Simulation summary

* Pd2Au3AgIn3 in P-62m, no. 189, at 5 GPa: PBEsol V/N 17.1 Å³/atom
* CoNiPd4 in Amm2, no. 38: PBEsol calculated bandgap 0.00 eV
* Hf2Co3Ni4 in C2/m, no. 12: PBEsol ΔEf -0.42 eV atom⁻¹
* Sr2BiI in R-3m, no. 166: PET-OMat-S (machine-learned potential) elastic constant C44 9.51 GPa, Poisson's ratio (Hill) 0.261, vL (polycrystal) 2.600 km/s, aggregate shear-wave velocity VS 1.479 km/s, Debye temperature ΘD from the average sound velocity 140.6 K
* Hf4Pt2In5 in P2/m, no. 10, -2.25% biaxial strain in the (001) plane, other dimensions held: r2SCAN mean distance to the closest neighbouring atom 2.775 Å, shortest In nearest-neighbour distance 2.799 Å, longest In–neighbour distance in the first coordination sphere 3.450 Å
* RbK2Cu3Bi2 in R-3m, no. 166: PET-MAD-S 1.6 (machine-learned potential) incompressibility 21 GPa
* Au4Si2TeSe5 in Cm, on the lattice of Ag4Si2TeSe5: r2SCAN mean distance to the closest neighbouring atom 2.409 Å, Au-site bond length averaged over the 4 nearest neighbours 2.698 Å
* YScZr6Cu4 in I4mm, no. 107: MACE-MPA-0 (machine-learned potential) V/N 20.2 Å³/atom
* DyCu2Ga2 in I4/mmm, on the lattice of DyCu2Si2: PBEsol mean distance to the closest neighbouring atom 2.484 Å, Ga-site bond length averaged over the 5 nearest neighbours 2.356 Å
* LaGaN2 in P3_121, no. 152: HSE06 calculated Eg (direct) 4.063 eV, hole eff. mass (directional harmonic avg.) 1.116 m_e
* hexagonal lithium peroxide in P6_3/mmc, no. 194: PET-MAD-S 1.6 (machine-learned potential) V/N 7.9 Å³/atom [lab value: volume = 8.47 Å³/atom (diffraction)]
* Cs2MoF6 in P-3m1: TPSS largest atomic spin magnetic moment 1.651 Bohr magnetons
* Pb2ScBiO6 in Fm-3m, on the lattice of Ba2ScBiO6: AK13 average electron effective mass 0.50 m_e
* Ge5S3Se2 in Immm: PET-MAD-S 1.6 (machine-learned potential) lowest zone-centre optic mode frequency (negative when imaginary) -148.4 cm^-1
* Y2CoIr2Rh in C2/m, no. 12: PBEsol ΔEf -0.66 eV atom⁻¹
* Ge3C2 in I-4m2, no. 119, at 4 GPa: vdW-DF-C09 density of states within about 0.2 eV of the Fermi energy 0.306 states/eV per atom
* NpRh2Ge2 in I4/mmm, no. 139, +3% uniaxial strain along [001]: HSE06 calculated bandgap 0.00 eV
* C10H18Br2N4S2Sn in P-1, no. 2, -2.4% uniaxial strain along [010]: r2SCAN+D3(BJ) tension-positive uniaxial stress -0.576 GPa
* AgSbS2 (silver antimony sulfide) in Pnma, no. 62, +0.5% biaxial strain in the (010) plane: PBEsol (remark: doubtful) average electron effective mass 0.33 m_e
* TiMnPdCd in Pmmm, no. 47, +1.5% biaxial strain in the (010) plane, other dimensions held: PET-OMat-S (machine-learned potential) (remark: doubtful: it relaxed to a cell whose proportions differ from the given one's by over 8%) ΔE vs. the undeformed cell 4.909 meV/atom, mean in-plane stress σ∥ (positive = tensile) 3.245 GPa
* CaMn2P2 in I4/mmm, no. 139, no spin: SOGGA11 (remark: doubtful: it includes the strain energy of another functional's geometry) energy relative to the FM-initialized state 55.34 meV per Mn atom
* Ac2HfN2O2 in I4/mmm, no. 139: PBEsol ΔEf -2.47 eV atom⁻¹
* Sn4Cd2Se3Te3 in P2/m, at 2 GPa: r2SCAN density of states within about 0.4 eV of the Fermi energy 0.117 states/eV per atom
* Fe2Pt3Co2 in C2/m, no. 12: optPBE-vdW magnetization M 1.43 μB/atom